Ge(TeO3)2 (P21/c) / the Bethe-Salpeter equation (on r2SCAN's bands, from G0W0's gap) / calculated optical gap (first bright exciton, based on the G₀W₀ band gap) 5.31 eV
ZnSb2 (Pna21), temperature: 600, bands: hse06, carriers: electrons, doping: 19 / r2SCAN's bands fitted to HSE06's (with spin-orbit coupling) / input bandgap (HSE06+SOC) 1.16 eV
Na2InGaSn4 (P21) / r2SCAN+rVV10 / ΔE_f -0.21 eV atom⁻¹
MgI2 (magnesium diiodide) (No. 136) / G0W0 from r2SCAN (with r2SCAN's spin-orbit coupling added) / calculated E_g^dir (G0W0+SOC) 4.10 eV / lowest direct bandgap relative to the fundamental bandgap (one-shot GW with spin-orbit interaction) 0.00 eV
Sr2NiH4 (Pnma) / r²SCAN / density 4.23 g/cm³ / formation energy with respect to competing phases 3 meV per atom / crystal binding energy relative to isolated atoms 3.08 eV atom⁻¹
AsSeZn2 (No. 115) / r²SCAN / volume per atom 22.2 Å^3/atom
Ca2Hg9Zn8 (No. 166) / r²SCAN / volume per atom 21.0 Å^3/atom
NaBaBr3 (Pnma), (001) surface / r²SCAN / surface energy γ 0.20 J/m^2
Bi3In4 (No. 11) / r2SCAN+rVV10 / total magnetic moment per atom 0.00 μ_B/atom
GaAl3N4 (P-43m) / first-order quasi-harmonic phonons in HSE06 (with r2SCAN's k-mesh correction) / highest linear CTE in any direction at 300 K from HSE06 3.1 ×10⁻⁶ K⁻¹ / largest absolute linear thermal expansion coefficient at 300 K (HSE06) 3.1 ×10⁻⁶ K⁻¹
CN2Ti4 (No. 65), spin-orbit: if heavy / linear response in r2SCAN / total EPC strength 0.26
Na2H (Ibam) / r2SCAN+rVV10 / ΔE_f -0.02 eV atom⁻¹
AgAsGa2P4 (No. 121) / MPB, on r2SCAN with the gap of HSE06 / minimum center-to-center spacing of two waveguides at a wavelength of 1550 nm 962 nm
Al7Te10 (No. 155) / r2SCAN+rVV10 / largest eigenvalue of κ_lat (r2SCAN, phonon BTE, T = 300 K) 1.86 W/mK
InNaTe2 (No. 122) / r²SCAN / compression modulus 21 GPa
Al2Ga2InSb5 (No. 5) / r2SCAN+rVV10 / density 5.10 g/cm³ / formation energy with respect to competing phases 5 meV per atom / crystal binding energy relative to isolated atoms 3.23 eV atom⁻¹
GeNaNbO5 (No. 14), (10-1)-oriented surface / r2SCAN+rVV10 / surface energy γ 1.14 J/m^2
AlCs2F5HO (No. 12) / r2SCAN+rVV10 / density 4.05 g/cm³ / formation energy with respect to competing phases 53 meV per atom / crystal binding energy relative to isolated atoms 4.45 eV atom⁻¹
AuGeTe3Tl (No. 124) / r²SCAN / density 7.07 g/cm³ / formation energy with respect to competing phases 6 meV per atom / crystal binding energy relative to isolated atoms 2.87 eV atom⁻¹
P2-NaCoO2 (P63/mmc), temperature: 300, grain: 20 / r2SCAN+U / c-axis lattice thermal conductivity at 300 K from the Boltzmann transport equation with r2SCAN+U 12.48 W/mK [experiment: NaCoO2 (R-3m): thermal conductivity = 37 W/(m K) (in the basal plane, 300 K)]
Ag3GaIn8 (No. 89) / r²SCAN / lowest intraband plasma frequency over all polarization directions 6.56 eV / largest principal value of the plasma frequency tensor 6.88 eV / Drude plasma frequency for E ∥ a 6.88 eV / b-axis plasma frequency 6.88 eV / plasma frequency ω_p along c 6.56 eV / Fermi velocity (RMS average) 10.49 10⁵ m/s
Ca3(BO3)2 (Pnnm), (011) surface / r²SCAN / surface energy γ 0.92 J/m^2
Ca4YScN4 (R3m) / r²SCAN / total magnetic moment per atom 0.00 μ_B/atom
Ca2NNa5 (No. 166) / r²SCAN / volume per atom 31.6 Å^3/atom
Cs8O4Rb3 (No. 164) / r²SCAN / lowest principal plasma energy 0.38 eV / second-highest principal plasma energy divided by the highest 1 / solar absorptance α_s (flat surface) 74 % / daylight transmittance at a film thickness of 10 nm 83 % / plasmonic figure of merit −ε′/ε″ at 633 nm 0.00 / power reflection coefficient at 633 nm 21 %
Ti3VB4CO (R3m) / phonons alone in r2SCAN, at 300 K / electron mean free path λ at 300 K (r2SCAN) 6.3 nm
O20Sn9Ti (No. 12) / r²SCAN / ΔE_f -2.00 eV atom⁻¹
B2Be3CoCr3 (No. 189), (30-31)-oriented surface / GGA-PBEsol / surface energy γ 3.36 J/m^2
As2Ba2Sb2Si (No. 43) / r²SCAN / G 19 GPa / modulus of elasticity in tension 49 GPa
Ca2LuTaN4 (P2/c), (121) surface / r²SCAN / surface energy γ 0.98 J/m^2
VO(PO4) (oxovanadium(V) phosphate) (No. 5), temperature: 300 / Boltzmann equation in r2SCAN+U / Tr(κ_ph)/3 at 300 K from the phonon Boltzmann equation at the r2SCAN+U level 7.21 W/mK / r2SCAN+U phonon thermal conductivity at 300 K in the direction of poorest heat conduction 3.91 W/mK / κ_lat anisotropy (most conductive over least conductive direction) at T = 300 K calculated with r2SCAN+U 2.4 / mean fractional phonon linewidth ⟨Γ/ω⟩ at T = 300 K from r²SCAN+U 1.7 % / κ_C/(κ_P + κ_C) at T = 300 K (r2SCAN+U phonon BTE) 4.10 %
La6Ni6P16S (No. 8) / r²SCAN / total magnetic moment per atom 0.00 μ_B/atom